DFT results

At the PBE level, LaCrGe3 [P63/mmc] (magnetic ordering: ferromagnetic) shows a density of states within about 0.4 eV of the Fermi level of 0.404 states/eV per atom, a spin polarisation near the Fermi level of -13.28 % and a largest spin moment on one atom of 1.533 μB. Experiment gives LaCrGe3 (hexagonal perovskite, P63/mmc) an ordered moment of 1.4 μB (for Cr, 5 K, neutron powder diffraction).
According to rev-vdW-DF2, Sn2SbVO6 [Amm2] (at the lattice parameters of Sn2SbNbO6) has a mean distance to the nearest neighbour of 1.980 Å and a mean distance from the V site to its 4 nearest neighbours of 1.840 Å.